Calculated properties

1. intermetallic FeCo<sub>2</sub>Sn<sub>3</sub> [Cmmm, no. 65]: r2SCAN volume 17.5 Å³ per atom
2. 1T-SiS<sub>2</sub>: r2SCAN volume 19.4 Å³ per atom [measured: SiS2 (I-42d): volume = 21.34 Å³/atom (diffraction)]
3. intermetallic ScMg<sub>2</sub> [P-3m1, no. 164]: r2SCAN volume 23.6 Å³ per atom
4. ZrGeTe [I4/mmm, no. 139]: r2SCAN+rVV10 volume 21.7 Å³ per atom [measured: ZrGeTe (P4/nmm): volume = 21.42 Å³/atom (diffraction)]